First-principles data

Task: estimate the GGA-PBE result for A15 Mo3Al (Pm-3n).
Answer: a 4.966 Å
Measurements on it find a = 4.95 Å (A15).

Q: What does PBE0 give for CdCl2-type CoCl2?
A: The static relative permittivity is 4.8.

Q: What does r2SCAN+rVV10 give for Cs2MgSn3Se8 (P212121)?
A: The formation energy from the elements is -0.89 eV/atom.

Task: estimate the HSE result for Ag3PO4 (P-43n, No. 218).
Answer: theoretical direct band gap 1.91 eV

Q: What does PBE0 give for alpha-ZrW2O8?
A: The theoretical energy gap is 6.03 eV.
As measured, ZrW2O8 (P213) has a band gap of 4.0 eV (powder).

Q: What does B3LYP give for wulfenite (PbMoO4) (I41/a)?
A: The formation energy from the elements is -1.99 eV/atom.
As measured, it has a formation enthalpy of -1051.9 kJ/mol (wulfenite, 298.15 K).

Task: estimate the GGA-PBE result for CeRhIn5 (P4/mmm, No. 123).
Answer: a 4.711 Å and c 7.563 Å
When CeRhIn5 (P4/mmm) is measured, a = 4.653, c = 7.538 Å (tetragonal HoCoGa5 type, single crystal, powder x-ray diffraction).

Q: What does B3LYP give for Cr3Ir (Pm-3n)?
A: The a is 4.901 Å.
In experiments on it, a = 4.678 Å (A15).

Q: What does rev-vdW-DF2 give for hedenbergite (CaFeSi2O6)?
A: The local spin moment on Fe is 3.40 μB.

Q: What does r2SCANh give for Tl3AsSe3 (R3m, No. 160) (cell and ions relaxed in r2SCAN+rVV10)?
A: The theoretical direct band gap is 1.19 eV.
As measured, it has a band gap of 1.3 eV.

Q: What does r2SCAN0 give for Zn2SiO4 (R-3)?
A: The formation energy from the elements is -2.35 eV/atom.
Experiment gives it a formation enthalpy of -391.9 kcal/mol (willemite, 298 K).

Q: What does r2SCAN+D3 give for Sr5Nb4O15 (P-3c1, No. 165)?
A: The formation energy from the elements is -3.25 eV/atom.